According to DD-RSH-CAM, GaMoO<sub>4</sub>F (P4/nmm) has a theoretical band gap of 6.58 eV.
At the rVV10 level, In<sub>2</sub>GaAl<sub>2</sub>As<sub>5</sub> (R3m) (remark: doubtful: the gap is so narrow that the bands may be crossed or inverted) shows a theoretical band gap of 0.04 eV.
According to HSE06, Al<sub>3</sub>P<sub>2</sub>Sb (Imm2) has a theoretical band gap of 1.30 eV.
At the HSE06 level, ZrMo<sub>2</sub>O<sub>8</sub> (zirconium molybdate) (C2/c) (-2.4% uniaxial deformation along [010]) shows a theoretical band gap of 4.37 eV.
According to evGW0@PBEsol, Ga<sub>2</sub>AlN<sub>3</sub> (C222<sub>1</sub>) has a theoretical band gap of 3.92 eV. As measured, Ga2AlN3 (alloy, P63mc) has a band gap of 4.09 eV (film, photoluminescence peak).
According to HSE06, gallium antimonide-I (sheared by +2.25% between the [110] and [001] axes) has a theoretical band gap of 0.70 eV. In the lab, unstrained GaSb (cubic, F-43m) shows a band gap of 0.7 eV (300 K).
At the r2SCAN0 level, orthorhombic SiS2 (Ibam) shows a theoretical band gap of 4.80 eV.
At the HISS+SOC level, MgB2GeO6 (R-3) (+4.5% biaxial strain in the (11-20) plane) shows a theoretical band gap of 7.16 eV.
At the HSE06 level, CuGa<sub>2</sub>AsSeS (C222<sub>1</sub>) shows a theoretical band gap of 1.07 eV.
At the r2SCAN+D3(BJ) level, 1T-hafnium disulphide (P-3m1) (-0.75% (0001) biaxial strain) shows a theoretical band gap of 1.32 eV. Measurements on unstrained HfS2 (1T layered, P-3m1) find a band gap of 2.0 eV.
At the HSE12+SOC level, TaNb<sub>2</sub>Mo<sub>5</sub> (I4/mmm) (-1.5% biaxial strain in (001), no Poisson relaxation) shows a theoretical band gap of 0.00 eV.
At the HSE06 level, AlGa3P2Sb2 (C2) shows a theoretical band gap of 1.63 eV.
According to HSE06, Ga2AlN2As (P3m1) (at 6 GPa) has a theoretical band gap of 0.00 eV.
At the MN15-L level, B<sub>2</sub>Ga<sub>2</sub>Al<sub>3</sub>P<sub>7</sub> (R3m) shows a theoretical band gap of 1.45 eV.
According to evGW@r2SCAN, NaH<sub>3</sub>N<sub>3</sub>C<sub>3</sub>O<sub>3</sub>Cl (R3m) has a theoretical band gap of 9.56 eV.
At the r2SCAN level, AgSc<sub>2</sub>In (P4/mmm) shows a theoretical band gap of 0.00 eV.
At the HSE12s level, Mn2AlGe (I4mm) shows a theoretical band gap of 0.00 eV.
According to evGW@r2SCAN, In<sub>3</sub>Ga<sub>2</sub>P<sub>2</sub>Sb<sub>3</sub> (C2) (+1.6% (010) biaxial strain) has a theoretical band gap of 0.73 eV.
According to GW (G0W0@HSE06), Hf<sub>3</sub>N<sub>4</sub> (hafnium(IV) nitride) (R-3m) has a theoretical band gap of 1.81 eV. In the lab, Hf3N4 (cubic Th3P4 type, I-43d) shows a band gap of 1.8 eV (nearly direct; spectroscopy combined with theory, soft X-ray spectroscopy).
According to PBEsol+DMFT, TiMnTe<sub>4</sub> (P-3m1) (sheared by +1.5% between the [11-20] and [0001] axes) has a theoretical band gap of 0.00 eV.
According to OFR2, Nb3Ru (P4/mmm) has a theoretical band gap of 0.00 eV.
At the LDA level, YFe2Ga2C (P4/mmm) shows a theoretical band gap of 0.00 eV.
At the DD-PBE0 level, BaBi<sub>2</sub>Al<sub>2</sub>O<sub>7</sub> (R32) (+1.5% (0001) biaxial strain) shows a theoretical band gap of 5.79 eV.
According to r2SCAN0+SOC, Ga5NPAs3 (Cm) has a theoretical band gap of 1.53 eV.
According to HSEsol, Ti<sub>2</sub>CoSi (F-43m) (remark: doubtful) has a theoretical band gap of 0.77 eV.
According to mTASK, Mg<sub>3</sub>ZnO<sub>4</sub> (Pm-3m) has a theoretical band gap of 4.03 eV.
At the HSE06 level, YSc<sub>2</sub>InN (P4/mmm) (+0.75% uniaxial deformation along [110]) shows a theoretical band gap of 0.00 eV.
According to HSE06, Ba2Nb2O7 (C2/m) has a theoretical band gap of 5.87 eV.
At the SCAN+rVV10 level, Ge<sub>3</sub>SeS<sub>5</sub> (R3) shows a theoretical band gap of 0.68 eV.
According to LDA (VWN), LiHgBiF<sub>6</sub> (P3) has a theoretical band gap of 2.98 eV.
According to HISS, NaSeO<sub>4</sub> (P-1) has a theoretical band gap of 6.97 eV.
According to HSE06, In6PAs4Sb (P3m1) has a theoretical band gap of 0.00 eV.